{"formula": "BaAgZn2", "sg": "R-3m, No. 166", "xc": "DFT (r2SCAN)", "volume [Å³ per atom]": 25.7}
{"formula": "NiAuPd3Ag", "sg": "P-6m2, No. 187", "xc": "optPBE-vdW", "volume [Å³ per atom]": 16.0}
{"formula": "NaAu3MnTe4", "sg": "P-43m, No. 215", "xc": "rMS-RPBEl", "volume [Å³ per atom]": 30.3}
{"formula": "α-Zn3P2", "sg": "P4_2/nmc, No. 137", "case": "ε_biax = -3% in the (001) plane", "xc": "hybrid DFT (HSE06)", "volume [Å³ per atom]": 18.1, "lab value": "unstrained Zn3P2 (P42/nmc): volume = 18.59 Å³/atom (diffraction)"}